DFT results

compound & space group & case & theory & remark & net magnetization [μB/atom] & experiment \\
\hline
Cu3O8P2 & P-1 & - & r2SCAN & not the ground state; doubtful: two programs disagree under PBEsol & 0.23 & - \\
Cu2MnPt & P4/mmm & at 10 GPa & vdW-DF & - & 1.14 & - \\
Ca2IrO6Zn & C2/m & - & LDA & - & 0.14 & - \\
FeLuO6Sr2 & Fm-3m & - & WC & not the ground state & 0.30 & - \\
Pt2SnTe10V2 & Cm & - & r2SCAN+D3(BJ) & - & 0.23 & - \\
CrPd3 & I4/mmm & -2.4% biaxial strain in the (001) plane, other dimensions held & PBEsol+SOC & - & 0.61 & - \\
K2LiMnH6 & P-3m1 & - & HSE06 & - & 0.20 & - \\
CrRh2Ge & I4/mmm & - & rSCAN & - & 0.00 & - \\
NpGa2 & Fd-3m & - & LDA & - & 1.34 & - \\
Ag2CuFeO4 & P2/m & +2.25% shear strain between [010] and [001] & r2SCAN & - & 0.36 & - \\
C2MnN2S2 & C2/m & spins up-up-down & LDA+U & - & 0.24 & - \\
Ba3Mn2O6Sr & C2 & - & LDA & - & 0.57 & - \\
FeP2Rb5 & P63/mmc & - & PBE & - & 0.40 & - \\
Na2Co2TeO6 & C2/m & - & r2SCAN+SOC & - & 0.55 & - \\
AgF4Ni & Cmmm & - & SCAN+rVV10 & - & 0.17 & - \\
fct FePt & - & - & LDA & - & 1.53 & net moment 1.7 μB/atom \\
Fe4TaZn & F-43m & - & PBEsol & - & 0.93 & - \\
MnIrPt6 & I4/mmm & +1.2% biaxial strain in the (001) plane & r2SCAN+rVV10 & - & 0.00 & - \\
Cs2H6MnNa & P-3m1 & -1.5% biaxial strain in the (0001) plane & HSE06 & - & 0.20 & - \\
Au5Mo & P2/m & -1.6% biaxial strain in the (001) plane & HSE06 & - & 0.00 & - \\
FOTi & P41212 & - & HSE03 & - & 0.33 & - \\
AsBMnO & Pmc21 & at 3 GPa & r2SCAN & - & 0.00 & - \\
Cu3Ti2 & I4/mmm & +1.5% shear strain between [001] and [100] & PBEsol & - & 0.15 & - \\
cubic perovskite LaMnO3 & - & - & r2SCAN & - & 0.80 & - \\
Sr2Fe2O5 & Pbcm & +1.6% uniaxial strain along [010] & SOGGA11 & - & 0.93 & - \\
F6GaKNi & P312 & spins parallel & HSEsol & - & 0.22 & - \\
Mo4Cr3WMn4Ga4 & P-43m & - & TM & doubtful & 0.51 & - \\
Co4N & Pm-3m & +2.25% biaxial strain in the (001) plane & GAM & - & 1.39 & - \\
Al2MnMoPt4 & P4mm & - & PBEsol & - & 0.00 & - \\
Co2Mg2Sn & P4/mbm & - & LDA & - & 0.17 & - \\
GaNiU & P-62m & - & GAM & - & 0.83 & saturation moment per atom 0.433 μB (single crystal, along c) \\
Rh2Ni3 & Immm & -0.75% biaxial strain in the (001) plane & PBEsol & doubtful & 0.19 & - \\